DFT results

- Sn5InGe6Si4 (space group P1), far configuration: CHGNet 0.3.0 (machine-learned potential) (remark: doubtful: it relaxed to a cell whose proportions differ from the given one's by over 8%) defect–defect interaction energy (negative if attractive) 0.128 eV
- Cu3Ag4 (001) (space group C2/m), 7.5 Å thick: HSE06 workfunction 3.9 eV
- Al5Ni (space group I4/mcm): r2SCAN lattice parameter a 6.168 angstrom, unit-cell edge length c 9.768 angstrom
- AlGa4Y (space group Pmma), neutral antisite aluminum on the gallium sublattice (Al_Ga) (next to 1 Al, 8 Ga and 3 Y), 48-atom host supercell: HISS density of states within about 0.4 eV of the Fermi energy 0.297 states/eV per atom
- FeMgRb2H6 (11-20) (space group P-3m1), 9.0 Å thick: r2SCAN CBM depth below vacuum 1.7 eV
- Zn2CdS2Te (space group P3m1), neutral tellurium vacancy (V_Te), 24-atom cell, μi = μi(pure element): r2SCAN E_f 3.3 eV
- IrLu2La4Te2 (space group Amm2): r2SCAN ΔHf -0.8 eV per atom
- Rh4Y2MgP3 (space group C222): r2SCAN lattice parameter a 5.541 angstrom, b-axis length 5.542 angstrom, unit-cell edge length c 10.66 angstrom
- alpha-sodium thioantimonate, neutral antimony vacancy (V_Sb), 32-atom host supercell: DD-r²SCANH calculated maximum bandgap in the neighbourhood of the Fermi energy 2.102 eV, calculated energy gap between occupied and unoccupied states 2.102 eV, total spin magnetic moment of the cell 3 μ_B, largest atomic spin magnetic moment 0.518 μ_B
- NiRh3 (111) (space group Pm-3m), 10.7 Å thick: v2-sregTM density of states within about 0.2 eV of the Fermi energy 1.231 states/eV per atom, spin polarisation near the Fermi level -22.87 %, largest atomic spin magnetic moment 0.986 μ_B
- Zr3HfO8 (space group I-42m), tantalum-for-zirconium substitution (Ta_Zr) (site 2 of 2), 1 in every 12 substituted: r2SCAN lattice parameter a 5.080 angstrom, unit-cell edge length c 10.39 angstrom, average distance from the dopant site to its 4 nearest neighbors 2.004 angstrom, lattice volume change on a per-atom basis -0.331 %
- Co2TaTi (space group P4/mmm), neutral antisite titanium on the tantalum sublattice (Ti_Ta), 32-atom cell, μi = μi(pure element): AM05 (remark: doubtful: it includes the strain energy of another functional's geometry) E_f -0.1 eV
- ZnHg2Cd2Te5 (space group I-4m2): r2SCAN volume 34 Å3/atom
- In7AlP4As4 (space group Cmm2): r²SCAN+D3(BJ)-ATM calculated maximum bandgap in the neighbourhood of the Fermi energy 0.865 eV, calculated energy gap between occupied and unoccupied states 0.865 eV
- ZrCaSi2O7 (space group C2): MACE-MPA-0 (machine-learned potential) volume 13 Å3/atom [experiment: volume = 12.38 Å³/atom (diffraction)]
- Y7TaIr6Au2 (space group Imm2), far pair: MS-PBEl (remark: doubtful: it includes the strain energy of another functional's geometry) defect–defect interaction energy (negative if attractive) -0.391 eV
- Ru3GdB2 (space group P6/mmm), nitrogen-for-boron substitution (N_B), 1 in every 12 substituted: r2SCAN density of states within about 0.4 eV of the Fermi energy 0.583 states/eV per atom, spin polarisation near the Fermi level 20.14 %, total spin magnetic moment of the cell 39.13 μ_B, largest atomic spin magnetic moment 7.171 μ_B
- Ni2Pt, (010) film, thickness ~11 Å, Co replacing the outermost Ni atoms: HISS density of states within about 0.2 eV of the Fermi energy 0.227 states/eV per atom, spin polarisation near the Fermi level -36.20 %, largest atomic spin magnetic moment 2.273 μ_B
- Sr2SbBr (11-20) (space group R-3m), 9.5 Å thick: HSE12 CBM depth below vacuum 2.5 eV
- Cd4ZnSSe4 (space group R3m): PET-MAD-S 1.6 (machine-learned potential) (remark: without LO-TO splitting) highest optical phonon frequency at Γ 282 1/cm
- Al2Cu3Au (space group I4_1/amd): PET-OMat-S (machine-learned potential) softest optical mode frequency at q = 0 (negative if unstable) 55.51 1/cm
- VTi2HfO8 (space group Cm), nitrogen-for-oxygen substitution (N_O) (site 2 of 8), 1 in every 32 substituted: r2SCAN lattice parameter a 12.35 angstrom, b-axis length 3.812 angstrom, unit-cell edge length c 6.608 angstrom, average distance from the dopant site to its 3 nearest neighbors 1.955 angstrom, lattice volume change on a per-atom basis 0.013 %
- β1-AlCu3, palladium-for-aluminum substitution (Pd_Al), x_Pd = 12.5%: r2SCAN lattice parameter a 5.789 angstrom, average distance from the dopant site to its 8 nearest neighbors 2.544 angstrom, lattice volume change on a per-atom basis 0.372 %
- Mn2MgF6 (space group R-3): PBEsol+DMFT largest long-lived d-shell local moment in the paramagnetic state 4.922 μ_B, instantaneous d-shell moment (maximum over sites) 4.929 μ_B
- NiCoGe2 (010) (space group Pmn2_1), 10.6 Å thick: PBEsol γ_surf 2.4 J/m2
- NaKRbSb (space group F-43m), phosphorus-for-antimony substitution (P_Sb), 1 in every 8 substituted: LDA (remark: doubtful: it includes the strain energy of another functional's geometry) ΔE_sub 0.9 eV
- delta′-dititanium nitride, strontium-for-titanium substitution (Sr_Ti), 1 in every 20 substituted: r2SCAN density of states within about 0.4 eV of the Fermi energy 0.534 states/eV per atom
- distrontium cuprate (space group Immm): PBEsol density of states within about 0.4 eV of the Fermi energy 0.135 states/eV per atom, G_Hill 59.59 GPa, VRH Young's modulus 150.9 GPa, Poisson's ratio from the Hill-averaged bulk and shear moduli 0.266, longitudinal sound speed in the polycrystalline material 5.780 km/s, transverse wave speed cT in a polycrystalline solid 3.263 km/s
- Al8Fe4U (space group C2/m): PBEsol density of states within about 0.4 eV of the Fermi energy 0.961 states/eV per atom, spin polarisation near the Fermi level 22.11 %, largest atomic spin magnetic moment 1.307 μ_B [experiment: Al8Fe4U (I4/mmm): ordered moment = 1.08 μB (for Fe, the antiferromagnetic component of a canted Fe moment, at 4.2 K, by neutron diffraction, on a single crystal)]
- RuCaP (space group P4/nmm): PET-OMAD-S (machine-learned potential) elastic tensor component C44 48.93 GPa, Poisson's ratio from the Hill-averaged bulk and shear moduli 0.211, longitudinal sound speed in the polycrystalline material 5.588 km/s, transverse wave speed cT in a polycrystalline solid 3.382 km/s, ΘD (elastic) 424.0 K
- Cu2AgMg (space group I4/mmm): PET-MAD-S 1.6 (machine-learned potential) softest optical mode frequency at q = 0 (negative if unstable) 118.9 1/cm
- HgCd3S2SeTe (space group Amm2): r2SCAN energy relative to the composition-weighted average of Cd4S2SeTe and Hg4S2SeTe in their Amm2 forms 10.62 meV/atom